DFT results

ZrGeTe₄ (Cmc2₁), sheared by +1.5% between the [100] and [001] axes
functional: PBE+D3(BJ)
E_strained − E_unstrained: 0.403 meV atom⁻¹
shear stress component: 0.310 GPa

AlB2-type titanium diboride (P6/mmm)
functional: PET-OMat-S (machine-learned potential)
GH: 247.1 GPa
aggregate Young's modulus Y (VRH): 556.4 GPa
second-order elastic constant C11: 631.6 GPa
second-order elastic constant C12: 76.52 GPa
second-order elastic constant C13: 98.97 GPa
second-order elastic constant C33: 442.1 GPa
measured: shear modulus = 263 GPa, Young's modulus = 529 GPa (ceramic), C11 = 690 GPa (single crystal), C12 = 56.5 GPa (single crystal, 300 K, rectangular parallelepiped resonance), C13 = 101 GPa (hexagonal), C33 = 440 GPa (single crystal)